Computed values

## InB$_6$N$_4$P$_3$ (Imm2)
GGA-PBEsol results
formation energy per atom: -0.28 eV per atom

## NpP (P6$_3$/mmc)
TM results
total magnetic moment per atom: 1.89 μB/atom

## Co$_3$Sn$_2$S$_2$ (R$\bar{3}$m)
BLYP results
density of states within about 0.2 eV of the Fermi energy: 0.500 states/eV per atom
spin polarisation of the electronic states near the Fermi level: 69.82 %
largest on-site spin moment: 0.371 μB
experimental value: ordered moment 0.33 μB (rhombohedral shandite, single crystal, for Co, 10 K, SQUID hysteresis loop)

## Ru3Co2Al5 (R-3m), at 12 GPa
LAK results
atomic volume: 12.2 Å³/atom

## GaAl$_5$As$_6$ (Pmm2), +2.4% isotropic strain within the (001) plane
GGA-PBEsol results
theoretical minimum vertical band gap: 1.075 eV

## Mn$_2$Hg$_3$Se$_2$Te$_3$ (C2/m)
DFT-LDA results
density of states within about 0.2 eV of the Fermi energy: 0.363 states/eV per atom
spin polarisation of the electronic states near the Fermi level: 20.76 %
largest on-site spin moment: 3.344 μB

## Zr$_4$NiGaN$_2$ (P$\bar{6}$m2)
r2SCAN meta-GGA results
formation energy per atom: -1.15 eV per atom

## Sr2MoCdO6 (Fm-3m)
r2SCAN meta-GGA results
formation energy per atom: -2.45 eV per atom

## CaGeAs$_2$O$_8$ (C2/m)
SevenNet-l3i5 (machine-learned potential) results
atomic volume: 13.1 Å³/atom

## Ag$_2$ZnCl$_4$ (Fmm2)
CAM-B3LYP results
remark: doubtful: it includes the strain energy of another functional's geometry
E − E(I$\bar{4}$ ordering): -10.49 meV atom⁻¹

## Mn$_4$Ni$_5$ (I4/mmm)
r2SCAN meta-GGA results
remark: not the ground state
formation energy per atom: -0.15 eV per atom

## MnRu$_2$Co (I4/mmm)
r2SCAN meta-GGA results
remark: not the ground state
density of states within about 0.2 eV of the Fermi energy: 1.165 states/eV per atom
average band velocity magnitude at E$_F$: 3.626 10⁵ m/s
spin polarisation of the electronic states near the Fermi level: 13.48 %
largest on-site spin moment: 2.905 μB

## Au$_3$Sn$_4$ (R$\bar{3}$m)
optB88-vdW results
atomic volume: 25.1 Å³/atom

## KLi2Ag3O6 (C2/m)
r2SCAN meta-GGA results
atomic volume: 13.3 Å³/atom

## PbZn$_4$S$_5$ (I4/mmm)
GGA-PBEsol results
formation energy per atom: -0.43 eV per atom

## Nb (Im-3m), +1.6% biaxial strain in the (110) plane
ADP (force field) results
atomic volume: 18.0 Å³/atom
experimental value: unstrained Nb (Im-3m): volume 18.56 Å³/atom (diffraction)